DFT results

We ran r2SCAN meta-GGA on Co₂V₃B₄ (Immm, No. 71) and found that its bulk modulus B is 267 GPa.

We ran r2SCAN+rVV10 on GdCs₃F₆ (Ia-3, No. 206) and found that its bulk modulus B is 28 GPa.

We ran r2SCAN meta-GGA on In₁₅HgO₂₄ (P2/c, No. 13) and found that its bulk modulus B is 164 GPa.

When Sc₁₂CsSi₂Te₁₂ (P2/m, No. 10) is calculated with r2SCAN+rVV10, the bulk modulus B is 57 GPa.

We ran r2SCAN meta-GGA on Zr₄RbN₅ (R-3m, No. 166) and found that its bulk modulus B is 170 GPa.

When CoS (F-43m) is calculated with DFT (PBEsol), the bulk modulus B is 145 GPa.

When ZrO₂ (R-3, No. 148) is calculated with r2SCAN meta-GGA, the bulk modulus B is 134 GPa. Measurements on ZrO2 (ZrO2 type, 7-coordinated, P21/c) find a bulk modulus of 210 GPa.

When Be₆Zn₆CuTlS₁₄ (R3, No. 146) is calculated with r2SCAN meta-GGA, the bulk modulus B is 82 GPa.

We ran r2SCAN+rVV10 on CuAlTe2 (Pca21) and found that its bulk modulus B is 32 GPa.

When Zr₈In₂N₉ (P-6m2, No. 187) is calculated with r2SCAN meta-GGA, the bulk modulus B is 155 GPa.

We ran r2SCAN meta-GGA on FeMnNb₂Si₂ (Pmc2₁, No. 26) and found that its bulk modulus B is 179 GPa.

When Sn₃Ti₄CaO₁₂ (P4mm, No. 99) is calculated with r2SCAN meta-GGA, the bulk modulus B is 70 GPa.

We ran r2SCAN meta-GGA on CaSc2Pt3 (P4/mmm) and found that its bulk modulus B is 111 GPa.

When ε-Cu₃Sb is calculated with DFT (PBEsol), the bulk modulus B is 108 GPa.

We ran r2SCAN meta-GGA on Tb2TeS2 (Immm) and found that its bulk modulus B is 52 GPa.

We ran r2SCAN meta-GGA on Lu7Pt16Cu8Be (Imm2) and found that its bulk modulus B is 172 GPa.

When Ga₂Ni₁₂FeSb (I4/mmm, No. 139) is calculated with r2SCAN meta-GGA, the bulk modulus B is 196 GPa.

We ran r2SCAN meta-GGA on GaAsO₄ (I-4, No. 82) and found that its bulk modulus B is 25 GPa.

We ran r2SCAN+rVV10 on Sn₂Cs₄Te₇ (C2, No. 5) and found that its bulk modulus B is 10 GPa.

We ran r2SCAN meta-GGA on RbTaP₂O₈ (P-3, No. 147) and found that its bulk modulus B is 21 GPa.

We ran r2SCAN meta-GGA on CoLaO₃ (P2₁/m, No. 11) and found that its bulk modulus B is 157 GPa. Experimentally, CoLaO3 (R-3c) has a bulk modulus of 135 GPa (powder, 290 K, neutron diffraction to 6 GPa).

We ran r2SCAN meta-GGA on Ba2GaVN4 (Cmc21) and found that its bulk modulus B is 90 GPa.

We ran r2SCAN meta-GGA on Cu₈Pt (P-1, No. 2) and found that its bulk modulus B is 174 GPa.

We ran r2SCAN+U+rVV10 on Mg₁₃Cu₂O₁₆ (C2/m, No. 12) and found that its bulk modulus B is 141 GPa.